Compound	Symmetry	System	Theory	Result	observed
YAg2Sn	Fm-3m	constrained to the YPd2Sn lattice	LAK	density of states within about 0.2 eV of the Fermi level 0.276 states/eV per atom	-
ZnLa	Pm-3m	-	DFT-LDA	density of states within about 0.2 eV of the Fermi level 0.961 states/eV per atom; mean Fermi velocity 4.543 10⁵ m/s; Drude plasma energy (mean over directions) 5.340 eV; resistivity times mean free path, ρλ (mean over directions) 10.14 10⁻¹⁶ Ω m²	-
MgBe2N2	P-3m1	-	DFT (PBEsol)	lattice constant a 2.949 Å; lattice constant c 5.081 Å; density 3.052 g/cm³; mean distance to the nearest neighbour 1.857 Å; shortest distance from Be to its first shell of neighbours 1.769 Å; longest distance from Be to its first shell of neighbours 1.791 Å	a = 2.955, c = 5.088 Å (diffraction)
WRuN	R3m	-	r2SCAN meta-GGA	theoretical band gap 0.00 eV	-
InP	-	+0.75% (001) biaxial strain	DFT (PBEsol)	mean electron mass 0.04 electron masses	unstrained InP (F-43m): electron mass 0.079 m_e (298 K, density-of-states)
ScAgSe2	P-3m1	+1.5% biaxial strain parallel to (0001), zero out-of-plane strain	DFT (PBEsol)	theoretical smallest direct gap 1.062 eV	-
fluorite-type LaH2	Fm-3m	under 2.5 GPa	PET-OMat-S (machine-learned potential)	volume 14.5 Å³ per atom	LaH2 (Fm-3m) at ambient pressure: volume 15.17 Å³/atom (diffraction)
alpha-Ta2C	P-3m1	-	DFT (PBEsol)	bulk modulus 272 GPa	-
MgGeN2	P3m1	-	DFT-LDA	volume 11.9 Å³ per atom	-
half-Heusler NbFeSb	-	-	r2SCAN meta-GGA	volume 17.4 Å³ per atom	-
Au	-	-	DFT (PBEsol)	highest zone-centre vibration of the computed cell 150.2 cm⁻¹; Poisson's ratio (Hill average) 0.432; longitudinal speed of sound in a polycrystal 3.301 km/s; transverse speed of sound in a polycrystal 1.140 km/s; elastic Debye temperature 150.1 K	Poisson's ratio 0.42 (fcc), longitudinal speed of sound 3.24 km/s (polycrystal, 295 K), transverse speed of sound 1200 m/s (293 K, hard-drawn), Debye temperature 170 K (fcc, 298 K)
hexagonal diamond Si	-	under 8 GPa	SCC-DFTB (tight binding)	volume 19.0 Å³ per atom	Si (Fd-3m) at ambient pressure: volume 20.02 Å³/atom (300 K, diffraction)